Formula, Space group, System, Theory, Result, measured
scheelite-type SrMoO4, I41/a, -, BEEF-vdW, longitudinal speed of sound 4.72 km/s; transverse speed of sound 2.62 km/s; Debye temperature 347 K, "longitudinal speed of sound 5.079 km/s (Hill average from single-crystal elastic constants, ultrasonic pulse), transverse speed of sound 2.712 km/s (Hill average from single-crystal elastic constants, ultrasonic pulse), Debye temperature 252 K (scheelite, from elastic constants)"
K2AgIn3Se6, C2/c, -, HSEsol, volume 29.8 Å³ per atom, "volume 29.69 Å³/atom (293 K, diffraction)"
beta-pyrochlore KOs2O6, -, -, BEEF-vdW, spin moment of Os 0.00 μB, -
Mn3Ta2O8, I41/a, -, r2SCAN+D4, calculated band gap 2.27 eV, -
BiCuOSe (bismuth copper oxyselenide), P4/nmm, -, revTPSS, isotropic shear modulus 36.3 GPa; isotropic Young's modulus 95.8 GPa; isotropic Poisson's ratio 0.318; elastic constant C11 154 GPa; elastic constant C12 72.6 GPa; elastic constant C13 66.7 GPa, "Young's modulus 76.5 GPa (298 K), Poisson's ratio 0.25"
alunite (KAl3(SO4)2(OH)6), -, -, vdW-DF2, elastic constant C33 69.2 GPa; elastic constant C44 41.8 GPa; elastic constant C66 62.8 GPa, -
CsInCl3, I4/m, -, r2SCAN+rVV10, lattice constant a 16.860 Å; lattice constant c 10.983 Å, -
columbite calcium metaniobate, -, r²SCAN-relaxed geometry, B3LYP, calculated band gap 5.65 eV, -
Heusler Cu2MnIn, -, -, PBEsol, spin moment of Mn 3.51 μB, -
Rb2CuVS4, Fddd, -, rVV10, calculated band gap 1.22 eV, -
NaAl11O17, P63/mmc, -, LDA, lattice constant a 5.559 Å; lattice constant c 22.407 Å, "a = 5.59, c = 22.6 Å (β-alumina)"
LaAl, Cmcm, -, optB88-vdW, formation energy -0.45 eV per atom, -